First-principles data

LAK gives NiPt [No. 164] a magnetic moment of 0.73 μB/atom. Measurements on Ni0.5Pt0.5 (alloy, Fm-3m) find a saturation moment per atom of 0.22 μB (average moment per atom).
HSE03 gives an atomically thin sheet of Cr$_2$F$_3$Cl$_3$ (in-plane uniaxial ε = +2.4%, ⊥ shortest lattice translation) a magnetic moment of 0.75 μB/atom.